Cu₆ZnGe [P6̄m2, no. 187] by PET-OMAD-S (machine-learned potential) -> volume 12.0 Å³/atom
CuSn₇O₈ [I4mm, no. 107] by DFT-LDA -> DOS within ~0.4 eV of E_F 0.143 states/eV per atom
La₂Pt₂O₇ [Fd3̄m, no. 227] by GGA-PBEsol -> hole eff. mass (directional harmonic avg.) 1.546 mₑ
CrSi2 [P6422], -2.4% uniaxial strain along [0001] by GGA-PBEsol -> volume 11.4 Å³/atom [measured: unstrained CrSi2 (P6422): volume 12.02 Å³/atom (diffraction)]
C49-TiSi₂, +0.5% isotropic strain within the (010) plane by GGA-PBE -> maximum first-shell Si–neighbour separation r_max 2.825 angstrom, strain component in the direction normal to (010) -0.316 %
Sb₂Se₂Te [R3m, no. 160] by DFT-LDA -> enthalpy of formation -0.24 eV per atom
InAl₂AsSb₂ [P3m1, no. 156], at the lattice parameters of GaAl₂AsSb₂ by PET-OMAD-S (machine-learned potential) -> G_Hill 23.26 GPa, Young's modulus (Voigt–Reuss–Hill average) 62.56 GPa, single-crystal elastic constant C11 99.68 GPa, single-crystal elastic constant C12 51.68 GPa, single-crystal elastic constant C13 45.85 GPa, single-crystal elastic constant C33 120.0 GPa
HfTiO₄ [P2₁/c, no. 14] by GGA-PBEsol -> volume 11.3 Å³/atom
Nb₂CSi [Pmmn, no. 59], at a pressure of 12 GPa by WC -> theoretical band gap 0.00 eV
Zr4HfO10 [Immm] by DFT-LDA -> theoretical minimum direct energy gap 3.360 eV
K₂Mg₂SbBi [P4mm, no. 99] by GGA-PBE -> volume 33.5 Å³/atom
ZrMoN₂ [P3m1, no. 156] by SCAN (remark: doubtful: it includes the strain energy of another functional's geometry) -> enthalpy of formation -0.95 eV per atom
InCu3O2 [R-3m] by SevenNet-0 (machine-learned potential) (remark: doubtful: it relaxed to a cell whose proportions differ from the given one's by over 8%) -> single-crystal elastic constant C44 7.54 GPa
CdHg3Zn2S6 [P3m1] by GGA-PBE (remark: doubtful: the gap is so narrow that the bands may be inverted) -> electron effective mass m* 0.04 mₑ
NiSi [F4̄3m, no. 216], at a pressure of 12 GPa by GGA-PBEsol -> unit cell dimension a 4.934 angstrom, mass density 4.799 g/cm³, nearest-neighbor distance averaged over all atoms 2.136 angstrom, mean distance d_avg of the 4 nearest atoms from the Ni site 2.136 angstrom [measured: NiSi (orthorhombic, Pnma) at ambient pressure: density 5.92 g/cm³ (theoretical density)]
AlBN₂ [P3̄m1, no. 164], at a pressure of 4.5 GPa by PBE+D3(BJ) -> unit cell dimension a 2.852 angstrom, cell length c 12.35 angstrom, mass density 2.511 g/cm³, nearest-neighbor distance averaged over all atoms 1.647 angstrom, shortest center-to-vertex distance in the Al coordination polyhedron 1.647 angstrom, maximum first-shell Al–neighbour separation r_max 1.647 angstrom
SrAg4SnO4 [C2] by r²SCAN+rVV10 -> theoretical minimum direct energy gap 2.014 eV
IrCu3Al8 [C2] by MACE-MPA-0 (machine-learned potential) -> volume 15.2 Å³/atom
WMo₃Si₈ [C2/m, no. 12] by SevenNet-l3i5 (machine-learned potential) -> enthalpy of formation -0.48 eV per atom
β-MnNi, -1.2% isotropic strain within the (110) plane by GGA-PBE (remark: not the ground state) -> theoretical band gap 0.00 eV [measured: unstrained MnNi (L1_0, P4/mmm): band gap 0 eV (a metal, no gap)]
YSc₄N₅ [I4/m, no. 87], +1% isotropic strain within the (110) plane by HSE -> theoretical minimum direct energy gap 1.678 eV
2H-WTe₂ by GW (G0W0@PBEsol) -> theoretical band gap 0.97 eV [measured: WTe2 (1T', 6-layer polytype): band gap 0.06 eV (quantum spin Hall monolayer on bilayer graphene/6H-SiC, ARPES)]
alpha-MgSO₄, -0.5% isotropic strain within the (001) plane by GGA-PBEsol -> electron effective mass m* 0.50 mₑ
Ni3GeSi2 [Pm], +1% uniaxial strain along [001] by r²SCAN -> maximum first-shell Ni–neighbour separation r_max 2.749 angstrom, strain averaged over the two transverse directions -0.447 %